1. Li$_3$Ni$_4$Al$_3$O$_{10}$ [No. 6], transition: Curie: r²SCAN+U linear response T$_C$^MFA (linear response) 419 K
2. Sc$_2$Co [No. 180]: PBEsol crystallographic density D$_x$ 4.64 g cm⁻³, density of states at the Fermi level 1.43 per eV per atom
3. Lu$_2$FeC$_4$ [No. 72]: r2SCAN atomic volume 12.0 A^3/atom
4. AgPb$_2$BiTe$_4$ [No. 65]: r²SCAN+rVV10 formation energy -0.31 eV/atom
5. monoclinic rhenium dioxide: r2SCAN current spin polarization P (maximized over direction) 0.0 %, largest altermagnetic splitting between spin-up and spin-down bands 0.00 eV, mean altermagnetic spin-splitting energy ⟨ΔE⟩ 0.000 eV, energy of the lowest non-altermagnetic order relative to the lowest altermagnetic order -18.3 meV per magnetic atom
6. inverse Heusler Fe$_2$CuAl: r2SCAN total magnetic moment per atom 1.25 μB/atom; vs experiment: saturation moment per atom = 0.825 μB (polycrystal, 5 K, SQUID magnetometry at 5 T)
7. germania [No. 10]: a learned potential, which relaxed it where DFT didn't MLIP-relaxed volume 10.95 A^3/atom, formation energy of the structure optimised solely with a machine-learnt potential -1.894 eV/atom, ΔE$_{hull}$ from MLFF-only structural relaxation 112 meV atom⁻¹
8. SrAlSiN3 [P21]: r2SCAN crystallographic density D$_x$ 4.18 g cm⁻³, decomposition energy (negative if stable) 6 meV atom⁻¹, atomisation energy per atom 5.54 eV/atom; vs experiment: SrAlSiN3 (orthorhombic, Cmc21): density = 4.145 g/cm³ (calculated from X-ray cell)
9. TbAl2 [P6/mmm]: a learned potential, on a structure that the potential relaxed and DFT didn't volume after relaxation with a machine-learning interatomic potential instead of DFT 20.69 A^3/atom, formation energy from a machine-learning potential on its own relaxed structure without DFT relaxation -0.532 eV/atom, MLIP energy above competing phases (MLIP-relaxed structure, no DFT relaxation) 22 meV atom⁻¹
10. Mn$_3$Rh [No. 139]: r2SCAN total magnetic moment per atom 0.05 μB/atom
11. Bi$_2$Te [No. 164]: PBE formation energy -0.13 eV/atom
12. PtBe [No. 194]: r2SCAN atomic volume 11.9 A^3/atom
13. SrBrCl [No. 62]: PBE atomic volume 28.3 A^3/atom
14. Li$_4$NbSe$_2$Cl$_3$ [No. 160]: vdW-DF-cx formation energy -1.63 eV/atom
15. anti-CdCl2-type caesium oxide: vdW-DF3-opt2 formation energy -1.19 eV/atom; vs experiment: formation enthalpy = -82.1 kcal/mol, or -1.19 eV/atom (298 K)
16. TaFeB [No. 189], NM calculation: r2SCAN bulk modulus 309 GPa
17. Ba$_2$CdH$_6$ [No. 164]: HSE06 calculated bandgap energy 2.31 eV
18. Eu(OH)$_2$Cl [No. 11]: r²SCAN+rVV10 calculated smallest direct gap 0.63 eV
19. D019 GdAl$_3$: r2SCAN formation energy -0.46 eV/atom
20. LiMg4B3N6 [Im-3m]: PBE calculated smallest direct gap 1.27 eV
21. EuNiIr [P4122]: r2SCAN atomic volume 17.0 A^3/atom
22. defect chalcopyrite manganese thiogallate: r2SCAN bulk modulus 45 GPa
23. Eu$_2$SnS$_4$ [No. 40]: PBE crystallographic density D$_x$ 4.96 g cm⁻³, decomposition energy (negative if stable) 81 meV atom⁻¹, atomisation energy per atom 4.13 eV/atom; vs experiment: Eu2SnS4 (orthorhombic): density = 4.77 g/cm³ (from X-ray cell, larger reported cell)
24. K$_2$CdSnTe$_4$ [No. 121]: r2SCAN total magnetic moment per atom 0.00 μB/atom
25. MgSnO3 [C2/m]: r²SCANh total magnetic moment per atom 0.00 μB/atom
26. Pb$_7$Cu$_2$O$_8$Br$_2$ [No. 8]: r²SCAN+rVV10 total magnetic moment per atom 0.00 μB/atom
27. GdPd2Si [Pnma]: r2SCAN formation energy -0.96 eV/atom
28. Be$_2$V$_3$F$_{13}$ [No. 166]: r²SCAN+U crystallographic density D$_x$ 1.93 g cm⁻³, decomposition energy (negative if stable) 29 meV atom⁻¹
29. olivine cobalt(III) phosphate: r²SCAN+U highest magnetic moment on any atom 2.98 μB, magnetic polarization J 0.00 T, energy of the lowest non-ferromagnetic order relative to the ferromagnetic state -32 meV per magnetic atom; vs experiment: ordered moment = 3.1 μB (for Co, neutron powder diffraction)
30. ordered Na$_{0.5}$Li$_{0.5}$BaF$_3$ [No. 14]: r2SCAN atomic volume 14.0 A^3/atom
31. SeBrCl3 [I-43m]: r²SCAN+D4 total magnetic moment per atom 0.00 μB/atom
32. Eu2IrH5 [I4mm]: r2SCAN formation energy -0.68 eV/atom